cubic Si (silicon) (space group Pm-3m), ε_biax = -1% in the (111) plane by LDA => density of states N(E) averaged over approximately EF ± 0.2 eV 0.413 states/eV per atom, average Fermi velocity 13.01 10⁵ m/s, strain energy per atom 1.493 meV per atom, mean biaxial stress (tension positive) -1.175 GPa
CdTe (cadmium telluride) by PBEsol => V/N 34.2 Å³/atom; vs lab value: volume = 34.01 Å³/atom (diffraction)
MgMnSe2 (space group Cm) by PBE => orientationally averaged effective hole mass (harmonic average) 0.446 mₑ, largest single-site spin moment (m_max) 4.347 μB
hexagonal CdHf5 (space group P-62m) by SevenNet-0 (machine-learned potential) => lowest q = 0 optical phonon frequency ν_opt (minus sign if imaginary) 41.34 1/cm
trigonal ordered Sn0.125Si0.875C (space group P3m1), -3% [0001] uniaxial strain by PBEsol => calculated VBM–CBM gap 0.94 eV
orthorhombic CdBiS2Cl (space group Pnma), ε_biax = -1% in the (100) plane by PBEsol => electron effective mass m* 0.42 mₑ
MoS2 (molybdenum disulphide), 2D sheet by PBE0@PBE => calculated minimum direct energy gap 2.990 eV
trigonal B2NP (space group P3m1) by GFN1-xTB (tight binding) => electron effective mass m* 0.74 mₑ